Calculated properties

formula & space group & theory & remark & result & experiment \\
\hline
Ti3Al & P63/mmc & GGA-PBEsol & - & magnetic moment per atom 0.0 μB per atom & - \\
Cr$_7$Mg$_5$O$_{16}$ & C222$_1$ & r²SCAN & the magnetic order is undecided & maximum atomic magnetic moment μ$_{max}$ 2.41 μB; magnetization 0.32 T; ferromagnetic stabilization energy relative to the lowest competing magnetic order -15.7 meV per magnetic atom & - \\
ordered W$_{0.5}$Mo$_{0.5}$O$_3$ & Pmn2$_1$ & r2SCAN+D4 & - & calculated density 6.23 g/cm^3; energy above the convex hull of competing phases 54 meV atom⁻¹ & - \\
Sc$_3$As & Pnma & r²SCAN & - & bulk modulus K 74 GPa & - \\
Ta$_{48}$Ge$_{15}$Sb & P1 & r²SCAN & - & calculated density 14.79 g/cm^3; energy above the convex hull of competing phases 13 meV atom⁻¹; cohesive energy E$_c$ 7.22 eV/atom; N(E$_F$) 0.48 per eV per atom & - \\
ordered Ge$_{0.75}$Si$_{0.25}$O$_2$ & P3$_1$21 & HSE & - & computed smallest direct band-gap energy E$_g$,dir 5.88 eV & - \\
ordered LiSr$_{0.5}$Ca$_{0.5}$GaN$_2$ & P2$_1$/c & r²SCAN & - & volume per atom 12 Å³/atom & - \\
InCsAs & Immm & r2SCAN+rVV10 & - & volume per atom 38 Å³/atom & - \\
CaHfB$_2$O$_6$ & R$\bar{3}$ & r²SCAN & - & self-trapping energy E$_{ST}$ of a hole 0.83 eV; STH level depth 2.23 eV & - \\
ordered GeSe$_{0.5}$S$_{0.5}$ & P2$_1$/m & r2SCAN+rVV10 & - & computed energy gap 1.2 eV & GeSe0.5S0.5 (alloy, Pnma): band gap 1.38 eV (polarised absorption and photoreflectance) \\
WLiO$_3$ & R3c & r²SCAN & - & bulk modulus K 143 GPa & - \\
Ta$_3$S$_2$ & Aem2 & r²SCAN & - & computed energy gap 0.0 eV & - \\
SnSe2 & C2/m & r2SCAN+rVV10 & - & rigidity modulus 19 GPa; E 50 GPa & - \\
WB$_6$O$_{12}$ & R$\bar{3}$ & an optimally tuned hybrid (PBE-based, with a spin-orbit correction) & - & computed smallest vertical gap minus fundamental gap at the optimally tuned hybrid level 0.20 eV & - \\
Sb4Se3 & R-3m & r2SCAN+D4 & - & calculated density 5.98 g/cm^3; energy above the convex hull of competing phases 24 meV atom⁻¹; N(E$_F$) 0.07 per eV per atom & - \\
Li3Sn7Te10 & P4/mmm & r²SCAN & - & rigidity modulus 17 GPa; E 45 GPa & - \\